crystal, space group, system, theory, remark, result, expt.
"NV⁻ (diamond host, strain (−0.28, −0.28, +0.14)%)", -, -, ΔSCF r2SCAN, -, zero-phonon line 1.896 eV, -
Cu₄Pr₃Ge₄(011), "Immm, #71", -, "PET-MAD, on a structure that it relaxed and DFT didn't", -, MLIP adsorption energy E_ads of H at the MLIP-relaxed geometry -0.43 eV, -
Ir₄Ca₃Ge₄(211), "I-43m, #217", -, r2SCAN+rVV10, -, E_surf 1.6 J/m², -
Sn₄Pb₅Te₁₀(20-3), "C2/m, #12", -, r²SCAN, -, E_vac − EF 4.5 eV, -
Be₂CuNi, "Fm-3m, #225", -, r²SCAN, -, ΔHf -0.3 eV atom⁻¹, -
CFI2(CH3), -, -, VASP (PBE-MBD), -, E_lattice 51.4 kJ mol⁻¹, -
Sc₂AgNaO₄, "P-3m1, #164", -, HSE06, -, ΔHf -2.7 eV atom⁻¹, -
HgI₂, "C2/m, #12", ISPIN = 1, rev-vdW-DF2, -, V/N 40 Å³/atom, HgI2 (P42/nmc): volume = 39.46 Å³/atom (diffraction)
CuRbTe, "P6₃/mmc, #194", -, r2SCAN+rVV10, -, V/N 30 Å³/atom, -
"CuI:Zn ([Zn] = 10^15 cm⁻³, growth temperature 200 °C, anion share 0.85)", -, -, VASP (PBEsol with hybrid band edges), -, log10 p (cm^-3) 18.79; acceptor energy level 0.150 eV; common logarithm of the compensating charge per cubic centimetre 16.29, -
SnOBr₂(001), "C2/m, #12", -, r2SCAN+rVV10, -, VBM depth below vacuum 7.2 eV, -
Ga₅Re₄Si₃, "P4mm, #99", -, r²SCAN, -, ΔHf -0.2 eV atom⁻¹, -
BaAl2Ge2, I4/mmm, -, PBE, -, density 4.70 g cm⁻³; ΔE vs. competing phases 7 meV atom⁻¹; cohesive energy Ec 3.65 eV atom⁻¹; electronic density of states at the Fermi level N(EF) 0.20 per eV per atom, -
MgLi₂GeO₄, "P4₁22, #91", -, r²SCAN, -, ΔHf -2.3 eV atom⁻¹, -
chalcopyrite CuGaS2, I-42d, -, r²SCAN, -, magnetic moment per atom 0.0 μB/atom, -
BaSi(001), "I4₁/amd, #141", -, PBE, -, E_vac − EF 1.6 eV, -
PbInF7, P21, (001) surface, "HSE06, with the vacuum from r2SCAN+rVV10", -, ionization potential from the HSE06 hybrid functional 12.51 eV; HSE06 electron affinity 8.44 eV, -
B2 TiOs, Pm-3m, (110) surface, PET-MAD, -, MLIP molecular adsorption energy of N₂ (MLIP-relaxed structures) -1.52 eV, -
gold in copper at −1.5 GPa and 410 °C, -, -, PBEsol, positive pressure is hydrostatic tension, solute relaxation volume Ω_rel 6.63 Å3; attempt frequency (ν*) 2.92 THz, -
ScCu2PbP2, P-3m1, -, r²SCAN, -, V/N 18 Å³/atom, -
Li2Nb8Rh7Pt2, I4/mmm, -, r2SCAN+rVV10, -, ΔHf -0.5 eV atom⁻¹, -
Hf3Re, Fm-3m, -, "a learned potential, on a structure that the potential relaxed and DFT didn't", -, "volume of the MLFF-optimized structure without DFT optimization 19.30 Å³/atom; ΔEf with both energy and relaxation from an ML potential instead of DFT 0.000 eV atom⁻¹; MLIP energy above competing phases (MLIP-relaxed structure, no DFT relaxation) 184 meV atom⁻¹", -
Hf₂As₂S₇, "Pm, #6", -, r2SCAN+rVV10, -, V/N 25 Å³/atom, -
HfCu₂Te₃, "C2/m, #12", -, HSE06, -, theoretical Eg 0.5 eV, -
ZnPr₃PO₄, "R-3m, #166", -, r²SCAN, -, density 6.21 g cm⁻³, -
RhOs₂LaB₂(111), "Cmmm, #65", -, r²SCAN, -, E_surf 2.1 J/m², -
TiAs, "P6₃/mmc, #194", -, r²SCAN, -, theoretical Eg 0.0 eV, -
Th₃LaN₅, "R3m, #160", -, r²SCAN, -, V/N 18 Å³/atom, -
Al₂TlAsS₂, "P-4m2, #115", -, r2SCAN+rVV10, -, density 4.79 g cm⁻³; ΔE vs. competing phases 75 meV atom⁻¹; cohesive energy Ec 4.00 eV atom⁻¹, -
Nb3V2GeSi2, Cmcm, -, r²SCAN, -, V/N 15 Å³/atom, -
FeYO₃, "P6₃/mmc, #194", -, two-component LDA, -, lifetime of delocalized positrons in the perfect lattice 154 ps, -
"SiO2: α-quartz with 2 C and 1 N added, and 2 O removed, in charge state +1, structure f2e5cb", -, -, our DFT code (PBEsol), -, total energy change from the initial state -4.26 eV, -